CaMg2As2 (P-3m1), at 3 GPa
functional: DFT (PBEsol)
lattice constant a: 4.274 Å
lattice constant c: 6.891 Å
density: 3.633 g/cm³
mean distance to the nearest neighbour: 2.681 Å
shortest distance from As to its first shell of neighbours: 2.605 Å
longest distance from As to its first shell of neighbours: 2.986 Å
experiment: CaMg2As2 (Al2CaSi2 type, P-3m1) at ambient pressure: density 3.4 g/cm³ (X-ray density); CaMg2As2 (CaAl2Si2 type, trigonal, P-3m1) at ambient pressure: a = 4.34, c = 7.13 Å (literature diffraction)